r2SCAN meta-GGA run on cubic TiVRe2 [Fm-3m] finished: net magnetization = 0.00 μB per atom
r2SCAN meta-GGA run on Ga2Al4S9 [Cc] finished: shear modulus μ = 26 GPa, tensile modulus = 64 GPa
r2SCAN meta-GGA run on hexagonal SrCo2Al9 [P6/mmm] finished: volume per atom = 17.3 A^3/atom
r2SCAN meta-GGA run on cubic Sr6Sn2NF(111) surface [Fm-3m] finished: surface energy γ = 0.64 J m-2
DFT (PBEsol) run on tetragonal LiMgAu2Sn2 [P-4m2] finished: volume per atom = 21.5 A^3/atom
AMSET (on r²SCAN's bands) run on β-gallium monosulfide finished: electron drift mobility in the photodiode = 90.9 cm2/V·s, hole drift mobility in the photodiode = 67.4 cm2/V·s
HSE06 hybrid DFT run on PtGaIrSiS2 [P21], wavelength: 248 finished: HSE06 refractive index at 248 nm = 3.13, birefringence at 248 nm from the HSE06 band structure = 0.856
HSE06 hybrid DFT run on HfRuP8 [P-31c] finished: calculated band-gap energy = 0.00 eV
a fit to the RPA's screening (on r²SCAN's bands) run on orthorhombic ordered Ge0.25Si0.75C [Pmn2_1] finished: range-separation parameter μ = 1.42 Å⁻¹
HSE06 hybrid DFT run on triclinic ordered Ta1.25Nb0.75O3 [P1] finished: E_form = -2.50 eV atom⁻¹
HSE06 hybrid DFT run on orthorhombic La2MgO4 [Pbam] finished: calculated band-gap energy = 3.69 eV
r2SCAN meta-GGA run on LaIrB [Cmce] finished: volume per atom = 19.1 A^3/atom
r2SCAN meta-GGA run on La3GaO6 [Cmc21], (131) surface finished: surface energy γ = 1.09 J m-2
HSE06 with spin-orbit coupling where it matters, over all directions run on orthorhombic bismuth triselenide (Bi2Se3) [Fddd], carriers: electrons finished: average electron effective mass = 0.16 m₀; vs measured: Bi2Se3 (trigonal, R-3m): electron mass = 0.15 m_e (density-of-states)
HSEsol run on cubic Mg4As2Te [Fd-3m] finished: static dielectric constant = 10.9
DD-r²SCANH with spin-orbit coupling run on MgPdF6 [R-3] finished: calculated band-gap energy = 6.63 eV
Eliashberg theory (on r²SCAN's linear response, with PBEsol's spin-orbit correction) run on CaYOsIr3 [R3m], spin-orbit: if heavy finished: isotropic Eliashberg Tc (r2SCAN, SOC-corrected where applicable) = 6.8 K, r2SCAN superconducting critical temperature from the anisotropic Eliashberg equations with any spin–orbit coupling (SOC) correction applied = 7.4 K, electron-phonon coupling constant = 0.96, logarithmic average phonon frequency ω_log = 10.7 meV, Sommerfeld constant from r2SCAN with any spin-orbit coupling correction included = 20.82 mJ/(mol K²), clean-limit London penetration depth (r2SCAN, with any spin-orbit correction) = 93 nm
r²SCAN+U run on trigonal BaSrCu12O8 [P3_121] finished: net magnetization = 0.00 μB per atom
r2SCAN meta-GGA run on monoclinic Ca2ScTaO6 [P2_1/m] finished: calculated band-gap energy = 3.89 eV
r2SCAN meta-GGA run on rhombohedral magnesium orthovanadate (Mg3V2O8) [R-3m], (11-20)-oriented surface finished: surface energy γ = 1.24 J m-2
r²SCAN+U run on Ca2YFe3O9 [P21/c] finished: incompressibility = 177 GPa
PBE0 run on monoclinic Ti2O3F2 [C2/c] finished: net magnetization = 0.00 μB per atom
DFT (PBEsol) run on tetragonal La4CON2 [I4/mmm] finished: volume per atom = 18.3 A^3/atom
HSE06 hybrid DFT run on As2O5 [P41212] finished: volume per atom = 12.2 A^3/atom; vs measured: As2O5 (P212121): volume = 12.07 Å³/atom (diffraction)
r2SCAN meta-GGA run on orthorhombic Cd3GaSbSe2S [Pmm2] finished: net magnetization = 0.00 μB per atom
r²SCAN+rVV10 run on orthorhombic NaAlSb4 [Pnma], temperature: 300 finished: highest principal lattice thermal conductivity (LTC) at 300 K from an r2SCAN phonon BTE calculation = 1.62 W/m·K, directionally averaged lattice thermal conductivity κl at 300 K for a monoisotopic composition (Peierls–Boltzmann equation, r2SCAN) = 0.86 W/m·K, Γ_4ph/Γ_total of heat-carrying phonons at 300 K (r2SCAN, BTE) = 19.8 %, Λ50 at 300 K (phonon BTE, r2SCAN) = 8.6 nm, lattice thermal conductivity along the a axis at 300 K from the Boltzmann transport equation with r2SCAN = 0.48 W/m·K, phonon thermal conductivity along b at 300 K from r²SCAN Boltzmann transport calculations = 1.62 W/m·K
r2SCAN meta-GGA run on cubic Gd3PSe3 [Pm-3m] finished: ρ = 6.42 g/cc, ΔE vs. competing phases = 75 meV atom⁻¹, crystal binding energy relative to isolated atoms = 5.26 eV atom⁻¹
r2SCAN meta-GGA run on hexagonal Ti2Mo3CrC6 [P-6m2] finished: volume per atom = 9.8 A^3/atom
r2SCAN meta-GGA run on cubic perovskite potassium bismuthate [Pm-3m] finished: E_form = -1.22 eV atom⁻¹
r2SCAN meta-GGA run on monoclinic Hf2Zr2Os2PdPtSb4(10-1) surface [C2] finished: surface energy γ = 1.91 J m-2
DFT (PBEsol) run on KCaHS [R3m] finished: net magnetization = 0.00 μB per atom
r²SCAN with independent particles and HSE06's gap, at 589 nm run on monoclinic Tl4CdNb2O8 [C2/m] finished: optical birefringence at λ = 589 nm (provided ħω is below the direct bandgap) = 0.032, refractive index at 589 nm (for photon energies below the direct gap) = 2.19